CsOH·3H2O (P21/c): theory against experiment

Volume
- calculated, r2SCAN+rVV10: 10.17 Å³/atom
- measured: 10.76 Å³/atom (diffraction)